formula  symmetry  case  theory  result  experimental value
NiHf2Si2  No. 71  with the lattice vectors of Hf2PdSi2  DFT-r2SCAN  density of states within about 0.2 eV of the Fermi level 0.659 states/eV per atom  -
6H-SiC  No. 186  ε_biax = +0.5% in the (10-10) plane  PET-MAD-S 1.6 (machine-learned potential)  energy relative to the unstrained cell 0.807 meV/atom; mean in-plane stress, positive in tension 2.484 GPa  -
Ge2SSe  R-3m  -  SCAN+rVV10  theoretical band gap 0.00 eV  Ge2SSe (alloy, Pnma): band gap 1.28 eV (optical absorption)
CoN  No. 216  at 12 GPa  HISS  theoretical band gap 0.00 eV  -
HgCdSTe  No. 160  ε_biax = -2.4% in the (10-10) plane  MACE-MPA-0 (machine-learned potential)  volume 30.9 Å³/atom  -
PtIrW2  No. 139  -  MACE-MPA-0 (machine-learned potential)  elastic constant C44 207.6 GPa; Poisson's ratio (Hill average) 0.268; longitudinal speed of sound in a polycrystal 5.382 km/s; transverse speed of sound in a polycrystal 3.032 km/s; elastic Debye temperature 405.1 K  -
CaAgP  P63/mmc  -  r²SCAN+D3(BJ)  theoretical band gap 0.44 eV  -
Ir5Mo  No. 10  -  DFT-PBEsol  density of states within about 0.4 eV of the Fermi level 0.700 states/eV per atom  -
MoZnO4  No. 14  -  HISS  theoretical band gap 6.83 eV  MoZnO4 (wolframite, P2/c): band gap 3.22 eV
Co3PdGeSi3  No. 146  -  DFT-HSE06  density of states within about 0.2 eV of the Fermi level 0.300 states/eV per atom  -
SnGa2In  No. 123  -  OFR2  volume 22.0 Å³/atom  -
HfY2MgO6  No. 148  with the lattice vectors of MgLa2HfO6  DFT-r2SCAN  lowest optical phonon at the zone centre (negative if imaginary) 121.3 cm⁻¹  -